| Formula | Case | lab value | Method | Volume per atom [Å³ per atom] |
|---|---|---|---|---|
| alpha-CaF2 | uniaxial strain ∥ [110]: -0.75% | unstrained CaF2 (Fm-3m): volume 13.59 Å³/atom (298 K, diffraction) | PBE | 14.0 |